DFT results

Stillinger-Weber (force field) run on Zn2SSe (P-4m2), -1.6% (001) biaxial strain finished: energy relative to the unstrained structure = 3.579 meV/atom, average in-plane stress (tensile positive) = -1.703 GPa
HSE06 run on NaCuHfN2 (P-4m2) finished: calculated bandgap = 1.55 eV
HSE06 run on AgCuBr2 (P-4m2) finished: calculated bandgap = 2.19 eV
r2SCAN+D3(BJ) run on Hf2TiS6 (P-3m1), on the lattice of Hf2TiSe6 finished: average nearest-neighbor distance ⟨dNN⟩ = 2.532 Å, mean distance between the sulfur site and the 3 closest atoms = 2.532 Å
RPBE run on Li4CoZnIn2 (R3m) finished: average DOS within approximately ±0.2 eV of the Fermi level = 0.450 states/eV per atom
GGA-PBE run on GeSi3 (P3m1) (remark: without LO-TO splitting) finished: maximum zone-center phonon frequency (no LO-TO splitting) = 481 cm⁻¹ [lab value: Si0.75Ge0.25 (diamond-type random alloy, Fd-3m): highest zone-centre phonon 502 cm⁻¹ (film, 300 K, Raman scattering)]
MACE-MPA-0 (machine-learned potential) run on SnGe7Pb4 (Cm) finished: G_VRH = 13.29 GPa, Young's modulus E in the Hill approximation = 35.57 GPa
PET-OMAD-S+D3(BJ) (machine-learned potential) run on sylvanite AuAgTe4 (remark: doubtful: it relaxed to a cell whose proportions differ from the given one's by over 8%) finished: volume per atom = 24.4 A^3/atom [lab value: volume 27.76 Å³/atom (diffraction)]
r²SCAN run on CuAlSSe (R3m) (remark: without LO-TO splitting) finished: maximum zone-center phonon frequency (no LO-TO splitting) = 530 cm⁻¹
PBE+D3(BJ) run on W2S3Se (P-3m1), P-3m1-ordered, unlike-pair fraction 20% finished: volume per atom = 18.0 A^3/atom
GGA-PBEsol run on GaInN2 (P3m1) finished: D_calc = 6.576 g/cm³, average nearest-neighbor distance ⟨dNN⟩ = 1.994 Å, a = 3.356 Å, unit cell dimension c = 5.503 Å, mean distance between the indium site and the 4 closest atoms = 2.121 Å
r²SCAN run on NbSb2 (C2/m), +1.6% biaxial strain in the (010) plane (remark: doubtful) finished: average DOS within approximately ±0.2 eV of the Fermi level = 0.140 states/eV per atom